| formula | symmetry | system | functional | remark | result | observed |
|---|---|---|---|---|---|---|
| Ba2 Hg1 Mg1 O4 | P4/mmm | - | optB88-vdW | - | reciprocal of the direction-averaged inverse hole effective mass 1.716 m_e | - |
| Sc4InN5 | R-3m | -2% biaxial strain in the (0001) plane | WC | doubtful: the gap is so narrow that the bands may be inverted | electron effective mass m* 0.34 m_e | - |
| S2 Se2 Ta1 W1 | P3m1 | - | PBE+D3(BJ) | - | volume per atom 19.3 Å^3/atom | - |
| ε-triiron nitride | - | -2% (112̄0) biaxial strain | DFT-PBEsol | - | net spin moment 1.42 μB/atom | unstrained Fe3N (ε, P6322): saturation moment per atom 1.49 μB (298 K) |
| Cu2 Ga1 In1 O4 | P3̄m1 | - | AM05+U | - | elastic constant C33 394.9 GPa; elastic constant C44 19.64 GPa; isotropic Poisson ratio (VRH) 0.366; aggregate compressional wave velocity VP 5.542 km s⁻¹; vt (polycrystal) 2.547 km s⁻¹; θD^el 370.1 K | - |
| Co1 Mo2 Ru1 Si2 | Pmmm | -1.2% (001) biaxial strain | BLYP | - | theoretical VBM–CBM gap 0.00 eV | - |
| R8 Ge | R-3 | - | DFT-PBEsol | - | near-Fermi-level density of states (DOS, window half-width ≈ 0.2 eV) 0.149 states/eV per atom | - |
| SrSnO3 | Pm-3m | at 20 GPa | DFT-r2SCAN | doubtful | reciprocal of the direction-averaged inverse hole effective mass 0.962 m_e | - |
| Al2 Ti1 W1 | Cmmm | - | MACE-MPA-0 (machine-learned potential) | - | Voigt–Reuss–Hill shear modulus 45.84 GPa; Hill Young's modulus EH 127.0 GPa; isotropic Poisson ratio (VRH) 0.386; aggregate compressional wave velocity VP 5.700 km s⁻¹; vt (polycrystal) 2.458 km s⁻¹; θD^el 330.7 K | - |
| Au1 Be5 | F4̄3m | - | BLYP | - | near-Fermi-level density of states (DOS, window half-width ≈ 0.2 eV) 0.145 states/eV per atom | - |
| ordered GeS₀.₅Te₀.₅ | Cm | -2.25% (100) biaxial strain | PW91 | - | volume per atom 24.2 Å^3/atom | - |
| rhombohedral RbGeI3 | R3m | - | GW (G0W0@LDA) | - | theoretical VBM–CBM gap 1.52 eV | - |
| hexagonal potassium antimonide | - | - | DFT-r2SCAN | without LO-TO splitting | highest optical phonon frequency at Γ 135 1/cm | - |
| alpha-magnesium dichloride | - | at 2 gigapascals | BLYP+D3(BJ) | - | lowest optical phonon frequency at Γ (imaginary shown as negative) 175.5 1/cm | - |
| Cu1 F1 I2 V1 | C2/m | - | DFT (LDA) | - | maximum local spin moment 2.564 μ_B | - |
| C2 Si1 V1 | P3m1 | - | DFT-PBE | - | near-Fermi-level density of states (DOS, window half-width ≈ 0.2 eV) 0.418 states/eV per atom | - |
| In1 Nb1 V2 | Ama2 | +0.75% (001) biaxial strain | DFT-PBE | - | distance from niobium to the furthest atom in its first coordination sphere 3.117 Å; strain perpendicular to the (001) plane -0.900 % | - |
| cadmium(II) bromide | - | freestanding sheet, cell parameters taken from HgBr₂ | TPSS | - | electron effective mass m* 0.50 m_e | - |
| SrFe2HfO6 | R3 | +3% biaxial strain in the (0001) plane, other dimensions held | DFT-r2SCAN | - | mean distance to the closest neighbouring atom 2.033 Å; distance from strontium to the closest atom in its first coordination shell 2.470 Å; distance from strontium to the furthest atom in its first coordination sphere 2.695 Å | - |
| Fe4 Ni3 Pt1 | P4/mmm | +6.75% [001]/[110] shear strain | DFT-PBEsol | - | near-Fermi-level density of states (DOS, window half-width ≈ 0.2 eV) 0.671 states/eV per atom; electron spin polarization in an energy window around EF -34.96 %; maximum local spin moment 2.635 μ_B; strain energy 22.09 meV/atom; τ 9.108 GPa | - |
| Cd3 Hg1 S3 Se1 | Pm | -1.5% uniaxial deformation along [001] | DFT-PBE | - | theoretical VBM–CBM gap 0.47 eV | - |
| westerveldite (iron arsenide) | - | -1.5% (100) biaxial strain | DFT-PBEsol | - | distance from arsenic to the furthest atom in its first coordination sphere 2.433 Å; strain perpendicular to the (100) plane 1.253 % | - |
| wurtzite magnesia | - | - | DFT-PBEsol | - | a-axis lattice constant 3.301 Å; lattice constant c 5.014 Å; mass density 2.829 g/cm^3; mean distance to the closest neighbouring atom 1.974 Å; distance from oxygen to the closest atom in its first coordination shell 1.974 Å; distance from oxygen to the furthest atom in its first coordination sphere 1.992 Å | MgO (periclase, Fm-3m): density 3.58 g/cm³ (298 K) |
| Al4 B1 In1 N6 | P3m1 | - | PET-MAD-S 1.6 (machine-learned potential) | - | formation energy per atom -1.07 eV atom⁻¹ | - |
| Co1 Cu1 Sn1 | P6₃/mmc | - | MACE-MPA-0 (machine-learned potential) | - | volume per atom 14.5 Å^3/atom | - |
| As2 Ga1 In4 Sb3 | R3m | +2% (001) biaxial strain | PET-OMat-S (machine-learned potential) | - | volume per atom 33.6 Å^3/atom | - |
| Bi1 Fe1 La2 O6 | R3̄ | +1.6% uniaxial deformation along [11̄00] | DFT-PBEsol | - | net spin moment 0.50 μB/atom | - |
| Ge4 S1 Se1 Te2 | - | freestanding sheet | DFT-r2SCAN | doubtful | electron effective mass m* 0.19 m_e | - |
| ordered Ga₀.₅Al₁.₅O₃ | Cm | -0.8% uniaxial deformation along [001] | DFT-PBE | - | electron effective mass m* 0.35 m_e | - |
| CSi3 | P3m1 | +0.5% biaxial strain in the (0001) plane | GFN1-xTB (tight binding) | - | near-Fermi-level density of states (DOS, window half-width ≈ 0.2 eV) 0.124 states/eV per atom; strain energy 0.475 meV/atom; mean biaxial stress (tension positive) 1.071 GPa | - |
| ordered GaSe₀.₅S₀.₅ | P6̄m2 | - | PBE+D3(BJ) | doubtful; without LO-TO splitting | highest optical phonon frequency at Γ 342 1/cm | GaSe0.5S0.5 (alloy, layered hexagonal, P63/mmc): highest zone-centre phonon 340 cm⁻¹ (Raman spectroscopy) |
| spinel cadmium indate | Fd3̄m | - | MACE-MPA-0 (machine-learned potential) | without LO-TO splitting | highest optical phonon frequency at Γ 571 1/cm | - |